DFT results

LDA run on Ni4GeSi3 (Pm) finished: electronic DOS in a window of about ±0.2 eV centered on the Fermi energy = 0.266 states/eV per atom
PBEsol+SOC run on alpha-elemental tin (Fd-3m) finished: electronic DOS in a window of about ±0.2 eV centered on the Fermi energy = 0.071 states/eV per atom
PBEsol run on CuAuO2 (R-3m) finished: electronic DOS in a window of about ±0.2 eV centered on the Fermi energy = 0.477 states/eV per atom, mean Fermi speed = 3.349 10⁵ m/s
r2SCAN run on Fe2CoPd (Pmmm) finished: electronic DOS in a window of about ±0.2 eV centered on the Fermi energy = 0.775 states/eV per atom, mean Fermi speed = 3.565 10⁵ m/s, spin polarisation in the vicinity of the Fermi level = -69.41 %, largest atomic spin magnetic moment = 3.046 μ_B
PBE+D3 run on Sn2PbSi (Pmm2) (remark: doubtful) finished: electronic DOS in a window of about ±0.2 eV centered on the Fermi energy = 0.086 states/eV per atom
PBEsol run on Tl4PtNiH4 (P4/mmm) finished: electronic DOS in a window of about ±0.2 eV centered on the Fermi energy = 0.230 states/eV per atom
PBE run on V2NbTa2C5 (Cm), +2.4% shear, axes [100] and [010] finished: electronic DOS in a window of about ±0.2 eV centered on the Fermi energy = 0.371 states/eV per atom, E(ε) − E(0) = 4.646 meV/atom, τ = 5.775 GPa
PBEsol run on Hg3SeTe2 (P-3m1) (remark: doubtful) finished: electronic DOS in a window of about ±0.2 eV centered on the Fermi energy = 0.469 states/eV per atom
vdW-DF-C09 run on NbWC (P3m1), -1% uniaxial strain along [11-20] finished: electronic DOS in a window of about ±0.2 eV centered on the Fermi energy = 0.368 states/eV per atom, mean Fermi speed = 6.303 10⁵ m/s, E(ε) − E(0) = 1.802 meV/atom, tension-positive uniaxial stress = -4.340 GPa
r2SCAN run on CaInAs (P63/mmc) (remark: doubtful) finished: electronic DOS in a window of about ±0.2 eV centered on the Fermi energy = 0.466 states/eV per atom
PW91 run on hcp cobalt metal (P63/mmc), (0001) in-plane biaxial strain of -0.8% finished: electronic DOS in a window of about ±0.2 eV centered on the Fermi energy = 0.909 states/eV per atom, spin polarisation in the vicinity of the Fermi level = -64.92 %, largest atomic spin magnetic moment = 1.560 μ_B, E(ε) − E(0) = 2.147 meV/atom, mean in-plane normal stress in the tension-positive convention = -4.018 GPa [lab value: unstrained Co (P63/mmc): ordered moment 1.71 μB (powder, for Co)]
LDA run on RhCu3 (Cmmm) finished: electronic DOS in a window of about ±0.2 eV centered on the Fermi energy = 0.717 states/eV per atom, mean Fermi speed = 3.913 10⁵ m/s
PBE run on Mn3AlC (Pm-3m) finished: electronic DOS in a window of about ±0.2 eV centered on the Fermi energy = 0.711 states/eV per atom, spin polarisation in the vicinity of the Fermi level = -39.63 %, largest atomic spin magnetic moment = 1.208 μ_B [lab value: ordered moment 1.25 μB (perovskite type, for Mn)]
PBEsol run on BiSbS4 (P-6m2) finished: electronic DOS in a window of about ±0.2 eV centered on the Fermi energy = 0.623 states/eV per atom
LDA run on delta-tungsten mononitride finished: electronic DOS in a window of about ±0.2 eV centered on the Fermi energy = 0.483 states/eV per atom
LDA run on LaCu2 (P6/mmm) finished: electronic DOS in a window of about ±0.2 eV centered on the Fermi energy = 0.610 states/eV per atom, mean Fermi speed = 5.436 10⁵ m/s